Calculated properties

crystal & symmetry & system & theory & result & expt. \\
\hline
Tl5LaTe4 (100) & C2/m, no. 12 & 9.9 Å thin film & r²SCAN & calculated minimum direct band gap 1.724 eV & - \\
Sc2Se3 & P21/m & (010) surface, 7.6 Å film & r²SCAN & calculated minimum direct band gap 1.820 eV & bulk Sc2Se3 (Fddd): band gap 2.13 eV \\
Al2Si2P3Br3 & P31m, no. 157 & nanosheet, 1-layer & r²SCAN+D3(BJ) & calculated minimum direct band gap 2.904 eV & - \\
ordered CdS0.2Te0.8 (010) & Cm, no. 8 & 4.5 Å thin film & N12 & calculated minimum direct band gap 2.099 eV & - \\
ordered Ba0.5Sr0.5Te (11-20) & R3m, no. 160 & 4.7 Å thin film & PBEsol+D3(BJ) & calculated minimum direct band gap 2.315 eV & - \\
ZrHf2S4Te2 & C2/m, no. 12 & nanosheet, layer count 2 & HSE06+D3 & calculated minimum direct band gap 0.775 eV & - \\
CaSrGe (100) & P4/nmm, no. 129 & 17.1 Å thin film & HISS & calculated minimum direct band gap 0.722 eV & - \\
TaSc6O12 (11-20) & R-3, no. 148 & 9.2 Å thin film & HSE & calculated minimum direct band gap 4.829 eV & - \\
KCl3 (001) & P-1, no. 2 & 7.6 Å thin film & evGW0@r²SCAN & calculated minimum direct band gap 7.525 eV & - \\
ordered In0.25Ga0.75P0.75As0.25 (11-20) & R3m, no. 160 & 7.9 Å thin film & HSE & calculated minimum direct band gap 2.273 eV & - \\
Cu2BeI4 (101) & I-42m, no. 121 & 5.3 Å thin film & HISS+SOC & calculated minimum direct band gap 4.510 eV & - \\
NaAsS2 & C2/c, no. 15 & - & HSE03 & calculated minimum direct band gap 2.063 eV; harmonic mean of the directional hole effective masses 0.937 m₀ & NaAsS2 (P21/c): band gap 2.23 eV \\